Formula & Symmetry & Case & Method & Remark & Result & lab value \\
\hline
CdPb$_2$Te$_3$ & I4/mmm, No. 139 & - & SevenNet-0 (machine-learned potential) & - & E$_{form}$ -0.39 eV/atom & - \\
sphalerite ZnSe & - & - & WC & - & volume per atom 22.9 Å^3/atom & volume 22.76 Å³/atom (diffraction) \\
BiLa$_3$Se$_2$ & P$\bar{3}$m1, No. 164 & +1.5% equibiaxial strain in (0001) & HSE06 & - & mean density of states in a window of roughly ±0.2 eV centred on E$_F$ 0.368 states/eV per atom & - \\
Zn$_2$Cu$_2$AgAu$_2$ & C2/m, No. 12 & - & PET-OMAD-S (machine-learned potential) & without LO-TO splitting & ω$_{max}$(Γ) 215 cm-1 & - \\
CuLu$_3$O$_6$ & P$\bar{1}$, No. 2 & under uniaxial strain of +3% in the [010] direction, other dimensions fixed & WC & - & theoretical minimum direct band gap 0.632 eV & - \\
Ge$_4$SPoTe$_2$ & Fmm2, No. 42 & - & HSE06 & - & ρ$_{calc}$ 6.061 g/cm³; mean nearest-neighbour distance 2.658 Å; cell length a 8.182 Å; b lattice parameter 11.83 Å; lattice parameter c 8.907 Å; mean distance d$_{avg}$ of the 6 nearest atoms from the Po site 3.051 Å & - \\
KO & Cmce, No. 64 & +0.75% uniaxial strain parallel to [100] & PBEsol & - & volume per atom 18.7 Å^3/atom & unstrained KO (Cmce): volume 19.10 Å³/atom (diffraction) \\
Ba$_2$Ge$_2$AsP$_3$ & C2, No. 5 & -1.6% uniaxial strain parallel to [001] & HSE06 & - & distance from P to its farthest first-shell neighbor 2.339 Å; average strain perpendicular to the loading direction 0.624 % & - \\
ferroelectric orthorhombic ZrO$_2$ & - & - & HSE06 & - & volume per atom 11.3 Å^3/atom & volume 11.28 Å³/atom (diffraction) \\
TiSe$_3$ & Cmcm, No. 63 & +2.4% equibiaxial strain in (010) & HSE06+D3(BJ) & - & theoretical minimum direct band gap 0.720 eV & - \\
Bi$_2$SbS$_4$ & Imma, No. 74 & +1% uniaxial strain parallel to [100] & r2SCAN & - & distance from Bi to its farthest first-shell neighbor 2.893 Å & - \\
Zn$_4$Pb$_3$Se$_7$ & Cm, No. 8 & - & PBEsol & - & E$_{form}$ -0.46 eV/atom & - \\
β-GaAgO$_2$ & - & -1% equibiaxial strain in (100) & r2SCAN & - & volume per atom 13.7 Å^3/atom & unstrained GaAgO2 (Pna21): volume 13.59 Å³/atom (293 K, diffraction) \\
SnGeBi$_4$Se$_8$ & - & 2D sheet & PBEsol & - & E$_{form}$ -0.32 eV/atom & - \\
Zn$_2$MnPbBaAs$_2$O$_2$ & I4mm, No. 107 & - & MS-PBEl & - & net magnetization 0.54 Bohr magnetons per atom & - \\
Mo$_3$VS$_7$Se & Cm, No. 8 & - & MGGAC & - & theoretical band gap 0.00 eV & - \\